Cs2Ag2TiSe4 (space group P42/mcm) was studied in PET-MAD-S 1.6 (machine-learned potential), where its bulk modulus equals 24 GPa.
Measurements on Fe (Fm-3m) find a bulk modulus of 127 GPa (fcc, zero-pressure term of linear pressure fit, synchrotron X-ray diffraction). Within GGA-PBE, fcc Fe (space group Fm-3m) (remark: not the ground state) is found to have a bulk modulus of 212 GPa.
Within PET-OMat-S (machine-learned potential), CSi3 (space group P3m1) is found to have a bulk modulus of 112 GPa.
Experimentally, Zr (P6/mmm) has a bulk modulus of 104 GPa (ultrasonic interferometry at 6.9-10.9 GPa). Within EAM (force field), omega-Zr (space group P6/mmm) is found to have a bulk modulus of 99 GPa.
LiScO2 (space group Pnma) was studied in SevenNet-0 (machine-learned potential), where its bulk modulus equals 88 GPa.
MgZnGe4O10 (space group Amm2) was studied in GGA-PBE, where its bulk modulus equals 163 GPa.
Measurements on HgS (cinnabar, P3121) find a bulk modulus of 19.4 GPa (diamond-anvil powder XRD). β-HgS was studied in r²SCAN, where its bulk modulus equals 58 GPa.
As measured, Ti (P63/mmc) has a bulk modulus of 105.1 GPa (isothermal). Within GFN1-xTB (tight binding), alpha-Ti (space group P63/mmc) is found to have a bulk modulus of 153 GPa.